{"compound": "zinc-blende indium antimonide", "space_group": "#216", "system": "geometry from r2SCAN plus rVV10 nonlocal correlation", "method": "mBJ", "calculated band gap Eg [eV]": 0.33, "measured": "band gap = 0.18 eV (sphalerite, at Γ)"}
{"compound": "lanthanum copper oxytelluride", "space_group": "#129", "method": "PBE0", "calculated band gap Eg [eV]": 2.95, "measured": "band gap = 2.4 eV (indirect)"}
{"compound": "half-Heusler ZrNiSn", "space_group": "F-43m", "system": "on the r2SCAN structure", "method": "hybrid DFT (HSE06)", "calculated band gap Eg [eV]": 0.58, "measured": "band gap = 0.66 eV (half-Heusler, single crystal, ARPES)"}
{"compound": "Ba5In4Te4S7", "space_group": "#44", "method": "DFT (PBEsol)", "calculated band gap Eg [eV]": 1.23, "measured": "band gap = 2.13 eV (optical absorption edge)"}
{"compound": "NaLuS2", "space_group": "R-3m", "method": "BLYP", "calculated band gap Eg [eV]": 2.48}
{"compound": "OsSb2", "space_group": "Pnnm", "method": "HSE06+D3", "calculated band gap Eg [eV]": 0.85, "measured": "band gap = 0.2 eV"}
{"compound": "InAlP2", "space_group": "#122", "method": "DFT-LDA", "calculated band gap Eg [eV]": 1.52, "measured": "Al0.5In0.5P (alloy, F-43m): smallest direct gap = 2.61 eV (film, 6e+17 carriers per cm³, p-type cladding layer in laser structure, photoreflectance)"}
{"compound": "alpha-copper(I) thiocyanate", "system": "using the r²SCAN-relaxed structure", "method": "B3LYP", "calculated band gap Eg [eV]": 4.02, "measured": "CuSCN (phase not stated): band gap = 3.4 eV"}
{"compound": "GdN", "space_group": "Fm-3m", "method": "hybrid DFT (HSE06)", "calculated band gap Eg [eV]": 0.00, "measured": "GdN (Fm-3m): band gap = 0.95 eV (film, 95 nm, optical absorption)"}
{"compound": "La10OSe14", "space_group": "#142", "system": "geometry from r2SCAN plus rVV10 nonlocal correlation", "method": "G₀W₀@HSE06", "calculated band gap Eg [eV]": 2.76}
{"compound": "KSb5S8", "space_group": "Pc", "method": "vdW-DF3-opt2", "calculated band gap Eg [eV]": 1.38, "measured": "optical gap = 1.82 eV (crystalline)"}
{"compound": "cubic perovskite strontium titanate", "method": "DFT (r2SCAN)", "calculated band gap Eg [eV]": 2.26, "measured": "band gap = 3.2 eV (bulk)"}
{"compound": "BiCu3S3", "space_group": "P212121", "system": "on the r2SCAN structure", "method": "B3LYP", "calculated band gap Eg [eV]": 2.12, "measured": "band gap = 1.2 eV (indirect, approximate, optical absorption)"}
{"compound": "CsSbS2", "space_group": "P21/c", "method": "AM05", "calculated band gap Eg [eV]": 1.71}
{"compound": "orthorhombic iodine", "space_group": "#64", "method": "r²SCAN+D4", "calculated band gap Eg [eV]": 1.20, "measured": "band gap = 1.25 eV (bulk crystalline iodine)"}
{"compound": "In2BP3O12", "space_group": "#176", "system": "using the r²SCAN-relaxed structure", "method": "LC-ωPBE", "calculated band gap Eg [eV]": 11.95}
{"compound": "BaNd2Ti3O10", "space_group": "#11", "method": "HSE06+D3", "remark": "it relaxed far from the starting structure; 4f levels left out", "calculated band gap Eg [eV]": 4.02}
{"compound": "wurtzite gallium nitride", "system": "using the r²SCAN-relaxed structure", "method": "G₀W₀@HSE06", "calculated band gap Eg [eV]": 3.82, "measured": "band gap = 3.4 eV (2H)"}
{"compound": "RbCoF3", "space_group": "Pm-3m", "method": "r²SCAN+U", "calculated band gap Eg [eV]": 3.91}
{"compound": "Rb2Zn3(SeO3)4", "space_group": "#14", "method": "r²SCANh", "calculated band gap Eg [eV]": 5.44}
{"compound": "Ba2B10O17", "space_group": "#2", "method": "rev-vdW-DF2", "calculated band gap Eg [eV]": 5.80}
{"compound": "Ba2ZnV2O8", "space_group": "#14", "system": "using the r²SCAN-relaxed structure", "method": "r²SCAN0", "calculated band gap Eg [eV]": 6.20}
{"compound": "perovskite barium stannate", "system": "using the r²SCAN-relaxed structure", "method": "evGW0", "calculated band gap Eg [eV]": 3.18, "measured": "band gap = 2.97 eV (cubic perovskite, single crystal, 300 K, STEM-EELS)"}
{"compound": "matlockite-type strontium fluorochloride", "method": "vdW-DF-cx", "calculated band gap Eg [eV]": 5.87}
{"compound": "NaYTe4O10", "space_group": "#133", "method": "HSEsol", "calculated band gap Eg [eV]": 4.52}
{"compound": "GaCl3", "space_group": "C2/m", "method": "r²SCANh", "calculated band gap Eg [eV]": 5.66}
{"compound": "antifluorite beryllium carbide", "method": "RPBE", "calculated band gap Eg [eV]": 1.15}
{"compound": "CsNbB2O6", "space_group": "#31", "method": "rVV10", "calculated band gap Eg [eV]": 3.15}
{"compound": "AuTeI", "space_group": "#14", "system": "geometry from r2SCAN plus rVV10 nonlocal correlation", "method": "QSGW", "calculated band gap Eg [eV]": 1.69, "measured": "optical gap = 0.9 eV (approximate value, spectral reflectance)"}
{"compound": "LaRhO3", "space_group": "Pnma", "method": "PBE0", "calculated band gap Eg [eV]": 2.91, "measured": "band gap = 1.35 eV"}
{"compound": "melilite-type strontium magnesium disilicate", "system": "using the r²SCAN-relaxed structure", "method": "r²SCANh", "calculated band gap Eg [eV]": 6.11, "measured": "optical gap = 7.29 eV (powder, 10 K, host exciton peak in synchrotron VUV excitation spectrum)"}
{"compound": "disodium octaborate", "space_group": "#14", "method": "HSE06+D3", "calculated band gap Eg [eV]": 7.39}